Computed values

According to r²SCAN, Zn8RhTi7N16 (P1) has a bulk modulus of 168 GPa. At the HSEsol level, Mg8Hg16Cd7SnS32 (I-42m) shows a calculated band gap with spin-orbit coupling of 0.84 eV, a density of 5.67 g/cm³ and an energy above competing phases of 35 meV/atom. According to DD-r²SCANH, Ca3VN3 (Cmcm) has a calculated band gap of 2.07 eV. At the GW (G0W0@r²SCAN) level, Bi2OS2 (P4/nmm) (start: r²SCAN) shows a calculated band gap of 1.29 eV. When it is measured, the optical gap is 0.99 eV (from a Tauc plot that assumes a direct transition, at an unstated temperature, by diffuse reflectance, on a powder). At the r²SCAN level, sigma-Ta2Ir shows a volume of 16.6 Å³/atom. At the r²SCAN+rVV10 level, the (20-1) surface of Zn3Al2Te6 (C2) shows a surface energy of 0.44 J/m2. According to r²SCAN+rVV10, quicklime has a density of 3.41 g/cm³ and a cohesive energy of 5.81 eV/atom. In the lab, CaO (Fm-3m) shows a density of 3.4 g/cm³ (298 K) and a cohesive energy of 1062 kJ/mol, or 5.503 eV per atom (standard enthalpy of atomisation). At the the study of a defect (r²SCAN, against HSE06's band edges) level, a Cl interstitial in Mg2AsN3 (Cmc21) shows a defect's formation energy in mid-gap, under the growth that favours it of 6.22 eV and an interstitial's formation energy in mid-gap, from its element of 3.65 eV. At the r²SCAN level, Nb3AlN (Cmcm) shows a formation energy of -0.76 eV/atom. According to r²SCAN, GdTh5 (Cmmm) has a formation energy of 0.04 eV/atom. According to harmonic phonons (r²SCAN, with PBEsol's Born charges), Gd3CuO6 (P-1) has a lowest optical phonon at Γ (negative if imaginary) by r2SCAN of 73 cm⁻¹, a highest phonon at Γ without the LO shift by r2SCAN of 633 cm⁻¹, a lowest phonon among the waves that double the cell (negative if imaginary) by r2SCAN of -34 cm⁻¹, a most imaginary phonon (negative, or 0 if there is none) by r2SCAN of -34 cm⁻¹ and a top of the phonon spectrum by r2SCAN of 653 cm⁻¹. According to r²SCANh, BaAg8Cd3Zn12Ga8S32 (P1) has a calculated band gap of 2.67 eV. According to the study of a defect in HSE06 (with r²SCAN's lattice and size correction), interstitial F in AgZn3InS5 (P1) has a defect's donor level by HSE06, below the conduction-band bottom of 1.79 eV, a defect's acceptor level by HSE06, above the valence-band top of 0.66 eV and a defect's deepest level by HSE06, from the nearer band edge of 0.66 eV. At the r²SCAN level, La4Pt2Bi (Cmcm) shows an elongation of the equilibrium shape of 1.02, a flatness of the equilibrium shape of 1.013, a share of the equilibrium shape on its main form of face of 42 %, a mean surface energy of the equilibrium shape of 0.77 J/m², a formation energy of a 5 nm particle of -0.900 eV per atom and a sphericity of the equilibrium shape of 0.92. According to HSE06 with spin-orbit coupling where it matters, at 300 K, stannite Cu2CdSiTe4 (I-42m) has a density-of-states mass of the holes in HSE06 of 0.67 mₑ. At the r²SCAN level, SrAl2Ge2 (P-3m1) shows a volume of 23.1 Å³/atom. According to r²SCAN, a neutral O vacancy in double perovskite Ba2CaOsO6 has a change of the net moment by a vacancy of 2 μB. At the GGA-PBEsol level, Pd3Te2 (Cmcm) shows a shear modulus of 29 GPa and a Young's modulus of 82 GPa. According to r²SCAN, C15 HfFe2 (Fd-3m) has a volume of 14.5 Å³/atom. At the r²SCAN level, the (13-1) surface of Ca7SnV8O16 (C2) (remark: may be polar) shows a surface energy of 0.97 J/m2. At the HSE level, La8Ga7MoO24 (P-1) shows a volume of 12.0 Å³/atom. According to r²SCAN, IrTaO4 (I41md) has a net magnetic moment of 0.00 μB/atom. According to HSE, Sr2MgP2 (Cmc21) has a calculated least direct gap of 2.21 eV and a calculated band gap with spin-orbit coupling of 1.97 eV. According to r²SCAN+rVV10, MgCdSe2 (I-42d) has a bulk modulus of 52 GPa. At the r²SCAN level, c-hafnia shows a density of 10.80 g/cm³, an energy above competing phases of 81 meV/atom and a cohesive energy of 7.74 eV/atom. In the lab, it shows a density of 10.43 g/cm³ (cubic). In the lab, HfO2 (monoclinic, P21/c) shows a cohesive energy of 7.6959 eV per atom (0 K). According to r²SCAN, ThNi (Pnma) has an elongation of the equilibrium shape of 1.09, a flatness of the equilibrium shape of 1.021, a share of the equilibrium shape on its main form of face of 39 %, a mean surface energy of the equilibrium shape of 1.22 J/m², a formation energy of a 5 nm particle of -0.174 eV per atom and a sphericity of the equilibrium shape of 0.92. At the GGA-PBEsol level, Sm3Co2Ge3 (Cmcm) shows a density of 8.46 g/cm³, an energy above competing phases of 32 meV/atom and a states at Fermi level of 0.72 per eV per atom. At the HSE06 (on a learned potential's structures, which DFT didn't relax again where its forces were small, with any size correction from that potential's own relaxations, and in HSE06's lattice) level, CrZrSbO6 (P42nm) (remark: here with no correction for the supercell's size) shows a migration barrier for interstitial Cu along the easiest path, by HSE06 of 0.916 eV. At the r²SCAN level, the (103) surface of NiIn2O4 (Imma) shows a surface energy of 1.44 J/m2. At the r²SCAN level, Zn2Sn2As3N (C2) shows a volume of 21.7 Å³/atom. At the r²SCAN+rVV10, against HSE06's band edges level, Cr incorporated on the Sb sublattice in BiSb7Te12 (C2/m) shows a defect's acceptor level, above the valence-band top of 0.40 eV and a defect's deepest level, from the nearer band edge of 0.08 eV. At the r²SCAN level, Sc4As3 (I-43d) shows a largest atomic moment of 0.38 μB, a magnetisation of 0.22 T, a size of the spin polarisation at Fermi level of 28 % and a lead of parallel spins over the best other order of 10 meV per magnetic atom.